Formula	Symmetry	Method	Remark	Atomic volume [Å³ per atom]	measured
cubic UN	-	r2SCAN	doubtful	14.6	volume = 14.62 Å³/atom (diffraction)
OsAl₂B₂	P4/mbm, no. 127	PBEsol	-	10.4	-
Fe₂Co₃Pd₃	P3m1, no. 156	EAM (force field)	-	12.8	-
Sc₄TiMnNi₆	P3̄m1, no. 164	MACE-MPA-0 (machine-learned potential)	-	14.5	-
Au₅CuNi₃	Fmm2, no. 42	PBEsol	-	14.2	-
Sr2Cu3O5	Cmmm	r2SCAN	-	13.1	-
CsNdS2	R-3m	MACE-MPA-0 (machine-learned potential)	-	31.8	-
NaScAs₂O₇	C2, no. 5	MACE-MPA-0 (machine-learned potential)	-	13.7	-
Hf6MnZn5	Immm	r2SCAN	-	17.3	-
Rb₂CaZn₂Se₃S	Cm, no. 8	PBEsol	-	26.5	-
Ba₅Se₃STe	Imm2, no. 44	HSE06	-	37.1	-
Y2Sc5N7	C2/m	HSE06	-	12.3	-
rutile SnO₂	P4₂/mnm, no. 136	HSE06	-	12.1	volume = 11.92 Å³/atom (diffraction)
Pd3Ag2Sn	P2/m	PBEsol	-	16.1	-
antiperovskite Mn₄N	-	BEEF-vdW	-	11.7	volume = 11.57 Å³/atom (diffraction)
InGa₃AsSb₃	Cm, no. 8	r2SCAN	-	28.9	-